| crystal | symmetry | case | method | result | experimental value |
|---|---|---|---|---|---|
| Cu24NiSn4W3S32 | I-42m, tetragonal | - | r2SCAN meta-GGA | shear elastic modulus 26 GPa; Young's modulus of elasticity 71 GPa | - |
| Rb2SeCl4 | P4/mmm | (221) surface | r2SCAN meta-GGA | surface energy σ 0.18 J/m^2 | - |
| Ca2InPN4 | Pmn21 | - | DFT-LDA | net magnetic moment μ 0.00 μ_B/atom | - |
| Ru2Be2Ga | I4/mmm, tetragonal | - | r2SCAN meta-GGA | ρ 8.45 g cm⁻³; formation energy with respect to competing phases 224 meV per atom; cohesion energy 4.82 eV atom⁻¹; D(E_F) 0.57 per eV per atom | - |
| Hg8Bi | C2/m, monoclinic | - | r²SCAN+rVV10 | shear elastic modulus 6 GPa; Young's modulus of elasticity 17 GPa | - |
| HfTi3Sb2 | I4mm, tetragonal | - | r2SCAN meta-GGA | bulk elastic modulus 123 GPa | - |
| HfRh | Pm-3m, cubic | - | r²SCAN+rVV10 | volume per atom 17.0 Å3/atom | volume 16.80 Å³/atom (diffraction) |
| ScV3O9 | C2/c | - | r²SCAN+U | shear elastic modulus 24 GPa; Young's modulus of elasticity 57 GPa | - |
| Ca3Al3SbSi2O14 | P321 | - | r2SCAN meta-GGA | volume per atom 11.9 Å3/atom | - |
| Li3Ba2MgSb4 | P-4m2, tetragonal | (112) facet | r2SCAN meta-GGA | workfunction 3.54 eV | - |
| VMn3P4 | Pm, monoclinic | non-spin-polarized | r2SCAN meta-GGA | ρ 5.97 g cm⁻³; cohesion energy 3.98 eV atom⁻¹; D(E_F) 0.902 per eV per atom | - |
| FeCo5 | Cmmm, orthorhombic | - | r2SCAN meta-GGA | volume per atom 10.9 Å3/atom | - |
| ScZr3N2 | P63/mmc, hexagonal | - | r2SCAN meta-GGA | volume per atom 16.2 Å3/atom | - |
| TiCu3 | P4/nmm, tetragonal | - | r2SCAN meta-GGA | ρ 7.70 g cm⁻³; formation energy with respect to competing phases 80 meV per atom; cohesion energy 4.12 eV atom⁻¹; D(E_F) 0.39 per eV per atom | - |
| NiRhSn4 | I422, tetragonal | (101) facet, non-spin-polarized | r2SCAN meta-GGA | surface energy σ 0.67 J/m^2 | - |
| LaRhGe | P21/c, monoclinic | - | r2SCAN meta-GGA | formation energy per atom -0.99 eV atom⁻¹ | - |
| Y10Sn4C3 | I4/mmm, tetragonal | - | r2SCAN meta-GGA | volume per atom 24.5 Å3/atom | - |
| CoPt4 | I4/mmm, tetragonal | v_Pt⁰ defect | r2SCAN meta-GGA | total magnetic moment difference (cell with one vacancy minus perfect cell) -0.41 Bohr magnetons | - |
| Sr2CoTaO6 | Fm-3m | - | r²SCAN+U | net magnetic moment μ 0.00 μ_B/atom | - |
| Zn3Al2S6 | C2, monoclinic | (10-2) facet | r2SCAN meta-GGA | surface energy σ 0.62 J/m^2 | - |
| half-Heusler MgNiSb | F-43m | element: Sb | r2SCAN meta-GGA | site-to-site spread in ¹²¹Sb Mössbauer isomer shift (max − min) 0.00 mm/s; ¹²¹Sb Mössbauer quadrupole coupling 0.00 mm/s | - |
| Zn3BeTe4 | P-43m, cubic | - | the study of doping limits (r²SCAN, against HSE06's band edges) | upper limit of the Fermi level under n-type doping, measured down from the CBM 0.98 eV; p-type Fermi level limit above E_v -0.65 eV | - |
| A15 trimolybdenum silicide | Pm-3n, cubic | (210) facet | r²SCAN+rVV10 | workfunction 4.52 eV | - |
| AgZnGaS3 | Cm, monoclinic | - | r2SCAN meta-GGA | theoretical E_g (direct) 1.32 eV | - |